Calculations on tetragonal ordered HfIrCoIn0.5Ga0.5 (P-4m2) (ε_biax = +2% in the (001) plane) with r2SCAN+rVV10 yield a density of states within about 0.2 eV of the Fermi level of 0.593 states/eV per atom.
With r2SCAN, we obtain for trigonal CoGeNi3Si (P3m1) (under an applied pressure of 6 GPa) a volume of 10.7 Å³ per atom.
With r2SCAN, we obtain for orthorhombic ScTe2 (Immm) (uniaxial strain ε = +0.5% along [010]) (remark: doubtful) an energy relative to the unstrained cell of 0.239 meV/atom.
Calculations on trigonal AlGa5N3P3 (P3m1) (at the lattice parameters of Ga5AlN3As3) with PBEsol+D3 yield a density of states within about 0.4 eV of the Fermi level of 0.076 states/eV per atom.
Calculations on hexagonal Cu2SbSn (P-6m2) with HSE06 yield a density of states within about 0.2 eV of the Fermi level of 0.304 states/eV per atom.
Calculations on rock-salt indium arsenide (Fm-3m) with r2SCAN yield a volume of 23.0 Å³ per atom. Measurements on InAs (F-43m) find a volume of 27.79 Å³/atom (diffraction).
With PET-MAD-S 1.6 (machine-learned potential), we obtain for TlGaTe2 (I4/mcm) an elastic constant C44 of 11.61 GPa, a Poisson's ratio (Hill average) of 0.277, a longitudinal speed of sound in a polycrystal of 2.405 km/s, a transverse speed of sound in a polycrystal of 1.336 km/s and an elastic Debye temperature of 140.0 K. In the lab, it shows a Debye temperature of 155 K (TlSe type).
Calculations on trigonal BaFeO6Sb (P312) (antiferromagnetic order between adjacent (10-11) planes) with HSE06 yield a magnetic moment of 0.00 μB per atom.
Calculations on rhombohedral AsB3N2 (R32) (ε_biax = -1.5% in the (0001) plane) with GFN1-xTB (tight binding) (remark: doubtful: it relaxed to a cell whose proportions differ from the given one's by over 8%) yield a volume of 11.8 Å³ per atom.
With PBEsol, we obtain for hexagonal Ge3Ru7Si (P-6m2) a lowest optical phonon at the zone centre (negative if imaginary) of -113.7 cm⁻¹.
Calculations on InAl4As4Sb (R3m) (-1% biaxial strain in the (0001) plane) with r2SCAN yield a hole mass (harmonic mean over directions) of 0.269 m_e, an energy relative to the unstrained cell of 2.383 meV/atom and a mean in-plane stress, positive in tension of -1.522 GPa.
With PBEsol, we obtain for rhombohedral AgAu5Co (R3m) (antiferromagnetic order between adjacent (0001) planes) (remark: doubtful) an energy relative to the ferromagnetic start of 42.77 meV per Co atom.